First-principles data

compound & symmetry & system & theory & calculated minimum direct band gap [eV] & experiment \\
\hline
trigonal AlSnTe$_{3}$ & P$\bar{3}$1m & -2% (0001) biaxial strain & rVV10 & 0.500 & - \\
rhombohedral ordered Mg$_{0.5}$Zn$_{0.5}$O & R3m & pressure: 2.5 GPa & LDA & 1.704 & Mg0.5Zn0.5O (alloy, P63mc): band gap 4.5 eV (film) \\
InGaP2 & P3m1 & -2.25% uniaxial strain along [1-100], other dimensions held & HSE06 & 1.531 & unstrained Ga0.5In0.5P (alloy, F-43m): band gap 1.92 eV (298 K, totally disordered alloy, near 1:1 Ga:In) \\
tetragonal Cd$_{3}$Mg$_{2}$SeTe$_{4}$ & I$\bar{4}$m2 & pressure: 1 GPa & MGGAC & 2.502 & - \\